First-principles data

Task: estimate the MACE-MPA-0 (machine-learned potential) result for AuGa2Zn2 (Ccc2) (-0.5% isotropic strain within the (010) plane) (remark: doubtful: it relaxed to a cell whose proportions differ from the given one's by over 8%).
Answer: average volume per atom 18.2 Å³/atom

Measurements on BaClF (P4/nmm) find a volume of 23.25 Å³/atom (diffraction).
Task: estimate the PBEsol+D3 result for matlockite-type BaClF.
Answer: average volume per atom 22.3 Å³/atom

Measurements on unstrained LaC2 (I4/mmm) find a volume of 16.95 Å³/atom (diffraction).
Task: estimate the r²SCAN result for tetragonal LaC2 (I4/mmm) (+1.6% uniaxial strain along [001]).
Answer: average volume per atom 17.3 Å³/atom

Task: estimate the PBE result for Ge12Ni4Tm (Im-3).
Answer: average volume per atom 17.3 Å³/atom

Task: estimate the WC result for As2NiO6 (P-31m).
Answer: average volume per atom 9.8 Å³/atom

Q: What does LDA give for Mg3O5Zn2 (I4/mmm) (pressure: 10 GPa)?
A: The average volume per atom is 8.8 Å³/atom.

Task: estimate the SevenNet-0 (machine-learned potential) result for InNaO (P4/mmm).
Answer: average volume per atom 17.4 Å³/atom

Task: estimate the rigid-ion Morse (force field) result for Ba2Ge3O12Zr2 (R-3).
Answer: average volume per atom 12.5 Å³/atom

Q: What does PBEsol give for Al4CN3Ti8 (P-3m1) (+2% isotropic strain within the (0001) plane)?
A: The average volume per atom is 13.4 Å³/atom.

Task: estimate the rSCAN result for AuPdSn8 (C222) (-1.6% isotropic strain within the (010) plane).
Answer: average volume per atom 24.4 Å³/atom

Q: What does PBE+D2 give for ClHNa2 (R-3m) (+1% isotropic strain within the (0001) plane)?
A: The average volume per atom is 17.9 Å³/atom.

Task: estimate the RPBE result for PZT 50/50 (Pb2ZrTiO6) (P4/mmm).
Answer: average volume per atom 13.9 Å³/atom